DFT results

## triclinic Cs2In2(Te4O10)(TeO3)2 (space group P-1)
BEEF-vdW results
mean atomic volume: 19.5 Å3/atom
expt.: volume 17.95 Å³/atom (298 K, diffraction)

## cubic Laves phase YAl2
PBE+D3 results
mean atomic volume: 19.6 Å3/atom

## cubic CoSe2 (space group Pa-3)
optB86b-vdW results
mean atomic volume: 16.3 Å3/atom
expt.: volume 16.76 Å³/atom (diffraction)

## orthorhombic Ba2SmInTe5 (space group Cmc21)
revPBE+D3 results
mean atomic volume: 35.2 Å3/atom
expt.: volume 35.76 Å³/atom (153 K, diffraction)

## zinc-blende HgSe (space group F-43m)
PBE results
mean atomic volume: 30.7 Å3/atom
expt.: volume 28.07 Å³/atom (diffraction)

## monoclinic NiPS3 (space group C2/m)
BEEF-vdW results
mean atomic volume: 20.2 Å3/atom

## CsCl-type LaMg
LDA results
mean atomic volume: 28.8 Å3/atom
expt.: volume 31.17 Å³/atom (diffraction)

## rock-salt MgS (space group Fm-3m)
AM05 results
mean atomic volume: 17.5 Å3/atom
expt.: volume 17.61 Å³/atom (diffraction)